{"compound": "KTlCl4", "space_group": "I41/a", "method": "DFT-r2SCAN", "average volume per atom [Å³/atom]": 30.8, "observed": "volume 30.33 Å³/atom (diffraction)"}